rock-salt MgSe (+1.5% uniaxial deformation along [110]) was studied in r²SCAN, where its calculated minimum direct band gap equals 3.278 eV. When unstrained MgSe (zincblende, F-43m) is measured, the band gap is 4.0 eV.
Within GGA-PBEsol, Au2Rb5CsGe8 in Pmm2 (-2.4% equibiaxial strain in (001), other strain components zero) is found to have a calculated minimum direct band gap of 0.949 eV.
Within mBJ, Cd5S3Se2 in R3m (under 8 GPa pressure) is found to have a calculated minimum direct band gap of 2.280 eV.
MoSeTe in P-6m2 (biaxially strained by -1% in the (0001) plane) was studied in GW (G0W0 from PBE) (remark: doubtful), where its calculated minimum direct band gap equals 1.078 eV.
Ge2O3H2 in R-3 (under +0.75% shear between [11-20] and [1-100]) was studied in HSE06@PBE, where its calculated minimum direct band gap equals 6.377 eV.
Within r2SCAN0, CuAu-I ordered InGaAs2 in P-4m2 (biaxially strained by +1% in the (001) plane) is found to have a calculated minimum direct band gap of 1.543 eV. As measured, Ga0.5In0.5As (alloy, F-43m) has a band gap of 0.72 eV (polycrystal, 300 K, direct, n = 5e16 to 2.5e18 cm-3, photoconductivity).
Within r²SCAN, Sr3SnSe in P3m1 is found to have a calculated minimum direct band gap of 0.936 eV.
PbCdSSe in P3m1 (+1% uniaxial strain along [11-20], other dimensions held) was studied in GGA-PBEsol, where its calculated minimum direct band gap equals 0.732 eV.
Within r²SCAN, K2SrC2O6 in R-3m is found to have a calculated minimum direct band gap of 4.486 eV.
Within HSEsol, Cu3K3As2 in R-3m (biaxially strained by +1.5% in the (0001) plane) is found to have a calculated minimum direct band gap of 2.066 eV.
Within PBE0@PBE, InGa2P2As in Imm2 (-2.4% uniaxial deformation along [100]) is found to have a calculated minimum direct band gap of 2.077 eV.
Within GGA-PBEsol, Hf3SnPb2O9 in P-3m1 is found to have a calculated minimum direct band gap of 2.111 eV.
ThLi2N2 in P-3 (under 6 GPa pressure) was studied in WC, where its calculated minimum direct band gap equals 2.304 eV.
AlScO3 in C2/m (-2.25% equibiaxial strain in (001), other strain components zero) was studied in GGA-PBE, where its calculated minimum direct band gap equals 4.124 eV.
tetragonal chalcocite (Cu2S) (+0.5% uniaxial deformation along [110]) was studied in GGA-PBEsol, where its calculated minimum direct band gap equals 0.945 eV. In experiments on Cu2S (monoclinic low chalcocite, P21/c), the smallest direct gap is 1.47 eV (nanostructure, film, UV-visible reflectance).
ZnHg2Te3 in C2 (-0.5% uniaxial deformation along [001]) was studied in PBE0@PBE, where its calculated minimum direct band gap equals 1.704 eV.